Simulation summary

DFT-PBEsol run on orthorhombic InGaAl2Sb4 (space group P222) finished: formation enthalpy = 0.0 eV per atom
DFT-PBEsol run on TaNb3Co4 (space group I4mm) finished: formation enthalpy = 0.0 eV per atom
DFT-PBEsol run on orthorhombic PdSn4 (space group Ccce) finished: formation enthalpy = -0.3 eV per atom; vs expt.: formation enthalpy -135 kJ/mol
DFT-r2SCAN run on tetragonal KAu2P (space group I-42d) finished: formation enthalpy = -0.4 eV per atom
DFT-r2SCAN run on tetragonal W2RuAg (space group P4/mmm) finished: formation enthalpy = 0.5 eV per atom
DFT-PBEsol run on tetragonal MnCu4ZnGa2 (space group P4/mmm) finished: formation enthalpy = -0.1 eV per atom
DFT-PBEsol run on monoclinic Hg3S2Se (space group Cc) (remark: doubtful: two programs disagree under PBEsol) finished: formation enthalpy = -0.2 eV per atom
DFT-PBEsol run on orthorhombic MgHgCd2Se4 (space group P2221), superlattice with a 2 + 2 repeat finished: formation enthalpy = -0.6 eV per atom
HSE06+D3(BJ) run on tetragonal BiOBr (space group P4/nmm) (remark: doubtful: it includes the strain energy of another functional's geometry) finished: formation enthalpy = -1.3 eV per atom; vs expt.: formation enthalpy -297 kJ/mol
DFT-r2SCAN run on KRbInCuCl6 (space group F-43m), 1 + 1 superlattice finished: formation enthalpy = -1.6 eV per atom
PET-OMAD-S (machine-learned potential) run on monoclinic HfTiZnN (space group P2/c), superlattice with a 2 + 2 repeat finished: formation enthalpy = -1.1 eV per atom
RPA@r2SCAN run on tetragonal SrAlBi2 (space group P4/mmm) finished: formation enthalpy = -0.3 eV per atom
PET-OMat-S (machine-learned potential) run on HfCr2 (space group Fd-3m) finished: formation enthalpy = -0.1 eV per atom
mBEEF run on tetragonal Ca2SnPbAsP (space group P4mm), superlattice with a 1 + 1 repeat finished: formation enthalpy = -0.8 eV per atom
DFT-PBEsol run on rhombohedral Sn2Pb2SSeTe2 (space group R-3m), superlattice with a 4 + 4 repeat finished: formation enthalpy = -0.4 eV per atom
DFT-HSE06 run on IrRhGe2 (space group P21/c), 2 + 2 superlattice finished: formation enthalpy = -0.6 eV per atom